intermetallic ZrHf2Ru (P4mm) was studied in optPBE-vdW, where its V/N equals 19.9 Å³ per atom. Within DFT-HSE06, Ti3Ge (titanium germanide) (I4/mmm) is found to have a V/N of 16.0 Å³ per atom. Within optB88-vdW, intermetallic Zr4TiZn (P4/mmm) is found to have a V/N of 20.5 Å³ per atom. CaS2O6 (R3) was studied in r2SCAN+D3(BJ), where its V/N equals 16.8 Å³ per atom. Within MACE-MPA-0 (machine-learned potential), intermetallic Ru3RhSn8 (P422) ((100)-plane biaxial strain: +2%) is found to have a V/N of 20.4 Å³ per atom. Within r2SCAN-L, Ti3MoC4 (titanium molybdenum carbide) (R-3m) is found to have a V/N of 10.2 Å³ per atom. Ag2ZnTiS4 (silver zinc titanium sulfide) (I-4) was studied in SevenNet-0 (machine-learned potential), where its V/N equals 22.4 Å³ per atom. Zr3CuPtNiAl3 (P-6) was studied in MACE-MPA-0 (machine-learned potential), where its V/N equals 16.9 Å³ per atom. Gd2Si2O7 (C2/m) ((100)-plane biaxial strain: +0.75%) was studied in DFT-PBEsol, where its V/N equals 13.5 Å³ per atom. In experiments on unstrained Gd2Si2O7 (P-1), the volume is 12.29 Å³/atom (diffraction). Cs2LiTlCl6 (cesium lithium thallium chloride) (Fm-3m) ((001)-plane biaxial strain: +1%) was studied in DFT-r2SCAN, where its V/N equals 28.8 Å³ per atom. intermetallic Zr2Pd2LiAg (Amm2) was studied in DFT-r2SCAN, where its V/N equals 17.6 Å³ per atom. Within PBEsol+SOC, half-Heusler ZrRhBi is found to have a V/N of 21.5 Å³ per atom.